{"compound": "Cu3Au-type Pt3Mn", "method": "SevenNet-0 (machine-learned potential)", "bulk modulus [GPa]": 222}
{"compound": "zinc blende ZnSe", "method": "PET-OMAD-S (machine-learned potential)", "bulk modulus [GPa]": 62, "observed": "bulk modulus = 62.4 GPa (zincblende)"}
{"compound": "FeCo", "space_group": "Pm-3m", "method": "GGA-PBEsol", "bulk modulus [GPa]": 217, "observed": "bulk modulus = 188 GPa (300 K)"}
{"compound": "rock salt ZrN", "method": "revPBE", "bulk modulus [GPa]": 241, "observed": "bulk modulus = 216 GPa (single crystal, from measured single-crystal elastic constants)"}